First-principles data

Crystal, Symmetry, Case, Theory, Remark, Result, measured
AuPbO2, P63/mmc, +1.6% uniaxial strain along [0001], PBEsol, -, density of states N(E) averaged over approximately E_F ± 0.2 eV 0.369 states/eV per atom; strain energy per atom 1.786 meV atom⁻¹; uniaxial stress (tension positive) 1.966 GPa, -
NaGe2, P-3m1, on the lattice of SrGe2, PBE+D3(BJ), -, density of states N(E) averaged over approximately E_F ± 0.2 eV 0.475 states/eV per atom; avg. Fermi velocity v_F 4.978 10⁵ m/s, -
Zr5TaC4, P3m1, at 1.5 GPa, PW91, -, density of states N(E) averaged over approximately E_F ± 0.2 eV 0.527 states/eV per atom, -
Ag₂PdPbO₄, "I-4m2, no. 119", -, WC, -, density of states N(E) averaged over approximately E_F ± 0.2 eV 0.435 states/eV per atom, -
WReS₃Se, -, 2D form, r²SCAN+rVV10, -, density of states N(E) averaged over approximately E_F ± 0.2 eV 0.485 states/eV per atom, -
MnRuP₂, "P2₁/m, no. 11", -1.5% isotropic strain within the (100) plane, rev-vdW-DF2, -, density of states N(E) averaged over approximately E_F ± 0.2 eV 0.494 states/eV per atom; strain energy per atom 6.759 meV atom⁻¹; average in-plane stress (tensile positive) -6.120 GPa, -
alpha-tungsten monocarbide, -, using the WN cell parameters, PBEsol, -, density of states N(E) averaged over approximately E_F ± 0.2 eV 0.131 states/eV per atom; G_Hill 316.8 GPa; E_VRH 769.5 GPa; elastic constant C11 833.9 GPa; elastic constant C12 287.1 GPa; elastic constant C13 206.7 GPa, "unstrained WC (P-6m2): shear modulus = 270 GPa (298 K), Young's modulus = 700 GPa (single crystal, whisker, along its axis), C11 = 720 GPa (single crystal, ultrasonic pulse-echo), C12 = 254 GPa (single crystal, ultrasonic pulse-echo), C13 = 267 GPa (single crystal)"
Mg₂PtPb, "P6₃/mmc, no. 194", at 2 GPa, TPSS, -, density of states N(E) averaged over approximately E_F ± 0.2 eV 0.188 states/eV per atom, -
cubic Laves phase HfV₂, -, -, PBEsol, -, density of states N(E) averaged over approximately E_F ± 0.2 eV 2.192 states/eV per atom, -
CoTe₂ (cobalt ditelluride), -, "2D form, -1% in-plane biaxial strain", PBE, -, density of states N(E) averaged over approximately E_F ± 0.2 eV 0.607 states/eV per atom; strain energy per atom 1.912 meV atom⁻¹; average in-plane stress (tensile positive) -0.751 N/m, -
CaBe2Ge2-type LaIr₂Si₂, -, -, PBEsol, doubtful, density of states N(E) averaged over approximately E_F ± 0.2 eV 0.597 states/eV per atom, -
WTaSe2Te2, P-6m2, -, optB86b-vdW, -, density of states N(E) averaged over approximately E_F ± 0.2 eV 0.559 states/eV per atom, -
rutile niobium(IV) oxide, -, -, BLYP, -, density of states N(E) averaged over approximately E_F ± 0.2 eV 0.577 states/eV per atom, -
NbPtS₄, "P2/m, no. 10", at 2 GPa, GFN1-xTB (tight binding), -, density of states N(E) averaged over approximately E_F ± 0.2 eV 0.851 states/eV per atom, -
HfTaVC₂, "R3m, no. 160", -, PBEsol, -, "density of states N(E) averaged over approximately E_F ± 0.2 eV 0.401 states/eV per atom; isotropically averaged Drude plasma energy 2.632 eV; in-plane Drude plasma frequency 2.655 eV; Drude plasma frequency for light polarized along c 2.586 eV; product of resistivity and electron mean free path, averaged over directions 20.26 10⁻¹⁶ Ω m²; resistivity–mean free path product in the basal plane 19.39 10⁻¹⁶ Ω m²", -
SrZrTe₆, -, "2D form, +1.2% in-plane biaxial strain", PBEsol, -, density of states N(E) averaged over approximately E_F ± 0.2 eV 0.413 states/eV per atom; strain energy per atom 3.885 meV atom⁻¹; average in-plane stress (tensile positive) 2.180 N/m, -
Au₃Sn₂Bi₂, "Cm, no. 8", at 9 GPa, r²SCAN, -, density of states N(E) averaged over approximately E_F ± 0.2 eV 0.363 states/eV per atom, -
Ge₂SiC, "R3m, no. 160", -, LDA, -, density of states N(E) averaged over approximately E_F ± 0.2 eV 0.141 states/eV per atom; avg. Fermi velocity v_F 4.048 10⁵ m/s, -
Li₂AgAl, "Fm-3m, no. 225", -, vdW-DF2, -, density of states N(E) averaged over approximately E_F ± 0.2 eV 0.338 states/eV per atom; avg. Fermi velocity v_F 10.02 10⁵ m/s; G_Hill 17.09 GPa; E_VRH 44.73 GPa; elastic constant C11 42.72 GPa; elastic constant C12 36.96 GPa, -
Ru₅Co, "P-6m2, no. 187", using the Ru₅Ir cell parameters, TPSS, -, density of states N(E) averaged over approximately E_F ± 0.2 eV 0.940 states/eV per atom; degree of spin polarisation around E_F -5.23 %; largest local spin magnetic moment μ_spin 1.380 Bohr magnetons, -
Ti₃VSi₄, "Pmmm, no. 47", -, PBEsol, -, density of states N(E) averaged over approximately E_F ± 0.2 eV 0.650 states/eV per atom, -
Pt₃Cd₃Ga₂, "Pmm2, no. 25", at 4 GPa, PBEsol, -, density of states N(E) averaged over approximately E_F ± 0.2 eV 0.331 states/eV per atom, -
Sc₃RuC₄, "Immm, no. 71", -, r²SCAN, -, density of states N(E) averaged over approximately E_F ± 0.2 eV 0.321 states/eV per atom, -
RuCo₂PtAl₄, "Cmmm, no. 65", "under biaxial strain of -1.5% in the (001) plane, other dimensions fixed", revPBE, -, density of states N(E) averaged over approximately E_F ± 0.2 eV 0.332 states/eV per atom, -